Q: What does r2SCAN give for full-Heusler TiFe2Sn?
A: The density is 8.576 g/cm³, the mean distance to the nearest neighbour is 2.596 Å, the lattice constant a is 5.996 Å and the mean distance from the Sn site to its 8 nearest neighbours is 2.596 Å.
In experiments on it, a = 6.063 Å (powder, 295 K).

Task: estimate the PBEsol result for ZnMg2S2Se (C2).
Answer: density 3.845 g/cm³, mean distance to the nearest neighbour 2.467 Å, lattice constant a 6.292 Å, lattice constant b 3.899 Å, lattice constant c 9.090 Å and β of the conventional cell 95.23 °

Q: What does r2SCAN give for lead metaborate (PbB2O4) (Cccm)?
A: The density is 6.228 g/cm³, the mean distance to the nearest neighbour is 1.643 Å, the lattice constant a is 4.047 Å, the lattice constant b is 8.759 Å, the lattice constant c is 8.811 Å and the mean distance from the Pb site to its 8 nearest neighbours is 2.656 Å.
In the lab, PbB2O4 (phase not stated) shows a density of 5.598 g/cm³ (293 K, anhydrous).

Q: What does PBEsol give for the yttrium palladium oxide Y4PdO7 (C2/m)?
A: The density is 6.115 g/cm³, the mean distance to the nearest neighbour is 2.127 Å, the lattice constant a is 12.44 Å, the lattice constant b is 3.889 Å, the lattice constant c is 8.922 Å and the β of the conventional cell is 133.7 °.

Q: What does r²SCAN+rVV10 give for GeSb4STe6 (P-3m1)?
A: The density is 6.147 g/cm³, the mean distance to the nearest neighbour is 2.967 Å, the lattice constant a is 4.221 Å, the lattice constant c is 23.77 Å and the mean distance from the Sb site to its 6 nearest neighbours is 3.018 Å.

Task: estimate the r2SCAN result for Sc2LiCu2 intermetallic (I4/mmm).
Answer: density 4.246 g/cm³, mean distance to the nearest neighbour 2.750 Å, lattice constant a 3.285 Å, lattice constant c 16.23 Å and mean distance from the Li site to its 14 nearest neighbours 3.181 Å

Q: What does r2SCAN give for ordered SrNiSi0.5Ge2.5 (Amm2)?
A: The density is 6.080 g/cm³, the mean distance to the nearest neighbour is 2.530 Å, the lattice constant a is 6.156 Å, the lattice constant b is 6.166 Å, the lattice constant c is 9.842 Å and the mean distance from the Ni site to its 5 nearest neighbours is 2.392 Å.

Task: estimate the r2SCAN result for LaTiCu2Ni2 (P-3m1).
Answer: density 7.215 g/cm³, mean distance to the nearest neighbour 2.538 Å, lattice constant a 4.083 Å, lattice constant c 6.874 Å and mean distance from the Ti site to its 12 nearest neighbours 2.666 Å

Q: What does r²SCAN+rVV10 give for digallium pentatelluride (Ga2Te5) (Cmc2_1)?
A: The density is 5.683 g/cm³, the mean distance to the nearest neighbour is 2.669 Å, the lattice constant a is 4.169 Å, the lattice constant b is 16.09 Å, the lattice constant c is 13.55 Å and the mean distance from the Ga site to its 4 nearest neighbours is 2.659 Å.
In experiments on Ga2Te5 (tetragonal, I4/m), the density is 5.85 g/cm³.

Task: estimate the PBEsol result for the hafnium niobium telluride Hf2Nb3Te4 (Cm).
Answer: density 9.562 g/cm³, mean distance to the nearest neighbour 2.824 Å, lattice constant a 14.62 Å, lattice constant b 3.714 Å, lattice constant c 10.35 Å and β of the conventional cell 134.9 °

Task: estimate the r2SCAN result for Nb2Os3Co intermetallic (R-3m).
Answer: density 15.03 g/cm³, mean distance to the nearest neighbour 2.624 Å, lattice constant a 5.085 Å, lattice constant c 12.07 Å and mean distance from the Os site to its 6 nearest neighbours 2.525 Å

Task: estimate the r²SCAN+D3(BJ) result for C4H6N4O3Te2 (P-1).
Answer: density 2.968 g/cm³, mean distance to the nearest neighbour 1.299 Å, lattice constant a 5.509 Å, lattice constant b 9.089 Å, lattice constant c 9.983 Å and mean distance from the Te site to its first shell of neighbours 1.970 Å

Q: What does PBEsol give for the strontium rhodium cobalt nitride Sr2RhCoN (P4/mmm)?
A: The density is 5.599 g/cm³, the mean distance to the nearest neighbour is 2.450 Å, the lattice constant a is 5.276 Å, the lattice constant c is 3.741 Å and the mean distance from the Co site to its 8 nearest neighbours is 3.234 Å.

Q: What does r2SCAN give for the cerium cobalt nickel arsenide CeCoNiAs2 (P4/nmm)?
A: The density is 8.485 g/cm³, the mean distance to the nearest neighbour is 2.498 Å, the lattice constant a is 4.171 Å, the lattice constant c is 9.169 Å and the mean distance from the Ce site to its 18 nearest neighbours is 3.167 Å.

Q: What does r2SCAN give for NbPt intermetallic (P4/nmm)?
A: The density is 14.21 g/cm³, the mean distance to the nearest neighbour is 2.699 Å, the lattice constant a is 3.363 Å, the lattice constant c is 5.951 Å and the mean distance from the Pt site to its 14 nearest neighbours is 2.980 Å.

Task: estimate the HSE06+D3 result for carbon bisulfide (CS2) (P4_2/mnm).
Answer: density 1.359 g/cm³, mean distance to the nearest neighbour 1.541 Å, lattice constant a 5.443 Å, lattice constant c 6.281 Å and mean distance from the S site to its first shell of neighbours 1.541 Å
Measurements on CS2 (Cmce) find a density of 1.554 g/cm³.